Computed values

1. tetragonal hafnium titanium oxide HfTiO4 (P-4m2, no. 115): PBEsol formation energy per atom -3.30 eV per atom [measured: HfTiO4 (orthorhombic alpha-PbO2 type, disordered, Pbcn): formation enthalpy -2034 kJ/mol (powder, 298 K, oxide-melt solution calorimetry with tabulated oxide enthalpies)]